With HSE06, we obtain for LaHfSbO6 [P312, No. 149] a theoretical Eg of 5.26 eV. Calculations on potassium thallium silver fluoride (K2TlAgF6) [R3, No. 146] with r2SCAN yield an enthalpy of formation of -2.26 eV atom⁻¹. With r2SCAN, we obtain for strontium magnesium silicide (SrMg3Si) [P4/nmm, No. 129] a volumetric mass density of 2.53 g/cc, a decomposition energy ΔEd (compound minus competing phases) of 51 meV/atom, an E_coh per atom of 2.55 eV atom⁻¹ and a N(EF) of 0.33 per eV per atom. With time-dependent LDA, we obtain for alpha-TiPt a main peak position of the TDDFT energy-loss function of 24.8 eV. Calculations on CsLiBrCl [P4/nmm] with PBEsol yield a fraction of the positive thermal expansion canceled by negative-Grüneisen modes at room temperature (PBEsol) of 2 % and an adiabatic temperature rise per unit pressure at room temperature (PBEsol) of 32.2 K/GPa. With r2SCAN, we obtain for the Pd-Ga compound PdGa [Pm-3m, No. 221] a spectral width of the hyperbolic region of 0.00 eV, a C* of 10, a CIE 1976 lightness (L*) of 78, an a* (redness/greenness) of 6, a b* of 7 and a minimum plasma energy over polarizations of 7.51 eV. Calculations on cubic perovskite KTaO3 with r2SCAN yield a high-frequency relative permittivity of 4.91, a lowest optic-mode frequency ω_opt,min of -20 cm⁻¹, a highest Γ-point phonon frequency including LO–TO splitting of 798 cm⁻¹, a greatest of the three principal refractive indices of 2.22 and a largest principal Born effective charge of Ta of 8.55 e. In experiments on it, the electronic permittivity is 4.3 (single crystal, infrared reflectivity). With HSE06+D3, we obtain for MgSb2Po2I4 [P3m1, No. 156] a theoretical Eg of 0.93 eV. With r2SCAN, we obtain for Sr2C7P [P-1, No. 2] (wavelength: 633, thickness: 10) a minimum plasma energy over polarizations of 0.44 eV, a middle principal plasma frequency normalised by the highest of 0.97, a spectral width of the transparent region above the lowest plasmon frequency of 0.00 eV, a R(633 nm) of 10 %, a −ε′/ε″ (633 nm) of 0.00 and a CIE 1976 lightness (L*) of 42. Calculations on the Pt-Hg compound PtHg2 [P4/mmm, No. 123] with r2SCAN yield an enthalpy of formation of -0.11 eV atom⁻¹. In experiments on PtHg2 (P4/mmm), the formation enthalpy is -5.5 kcal/mol, or -0.0795 eV/atom. Calculations on NaCuO2 [C2/m] with HSE06 yield an enthalpy of formation of -0.95 eV atom⁻¹. With isotropic Eliashberg theory in r2SCAN, we obtain for Hf3W2ReGe3 [Amm2] a superconducting critical temperature Tc from the isotropic Eliashberg equations of 9.3 K. With r2SCAN, we obtain for the Sc-Ru compound ScRu2 [Fd-3m, No. 227] (remark: the magnetic order is undecided) a maximum on-site magnetic moment of 0.20 Bohr magnetons, a magnetization of 0.07 T, an unsigned degree of spin polarisation at EF of 39 % and an energy by which FM order is favored over the best competing order of 3 meV per magnetic atom. With optB86b-vdW, we obtain for MgSeI6 [P312, No. 149] a volumetric mass density of 4.83 g/cc and a decomposition energy ΔEd (compound minus competing phases) of 39 meV/atom. With r2SCAN, we obtain for the Li-V-Rh-Ga compound LiVRhGa [F-43m, No. 216] a high-frequency relative permittivity of 32.63. With PBEsol, we obtain for the Rh-Pd-Cd-Pb compound RhPd2CdPb2 [Cmmm, No. 65] a phonon contribution to the resistivity at room temperature along the best-conducting axis of 4.16 μΩ-cm, a ratio of the largest to the smallest principal resistivity of 8.71 and a resistivity of a square wire of width 8 nm at room temperature of 8.9 μΩ-cm. With HSE06, we obtain for double perovskite Ba2ScNbO6 a theoretical Eg of 4.25 eV. With r2SCAN, we obtain for lanthanum hafnium oxide (La4Hf3O12) [R-3, No. 148] a net spin moment of 0.00 Bohr magnetons per atom. Calculations on YbYSn4 [Amm2] with PBEsol yield a phonon contribution to the resistivity at room temperature along the best-conducting axis of 14.18 μΩ-cm, a ratio of the largest to the smallest principal resistivity of 1.90, a ρph(77 K) from Ziman's resistivity formula of 4.23 μΩ-cm, a phonon-limited TCR at room temperature of 0.345 % per K, a Drude relaxation time at room temperature of 10.5 fs and a ħω_p (PBEsol) of 4.76 eV. Calculations on yttrium actinium scandium oxide (YAc2ScO6) [R3, No. 146] with r2SCAN (remark: without LO-TO splitting) yield a top zone-centre optical mode of 660 cm⁻¹. With HSE06, we obtain for tungsten oxide (WO3) [R3, No. 146] a theoretical Eg (direct) of 3.47 eV. Experimentally, WO3 (P21/c) has a smallest direct gap of 3.5 eV (direct optical gap, photoelectrochemical). Calculations on Li2Pd2Sn [R-3m] with r2SCAN yield a solar absorptance of a flat surface of 27 %, a −ε′/ε″ (633 nm) of 1.52, a R(633 nm) of 76 %, a T_vis (daylight, 10 nm thick film) of 47 %, a polarization-dependent reflectance difference (633 nm) of 11 points and a middle principal plasma frequency normalised by the highest of 1. Calculations on Ag2I3Br4 [R-3m, No. 166] with vdW-DF3-opt2 yield a volume per atom of 32.8 A^3/atom. With r2SCAN, we obtain for CaMgNH [P3m1, No. 156] a volume per atom of 13.9 A^3/atom.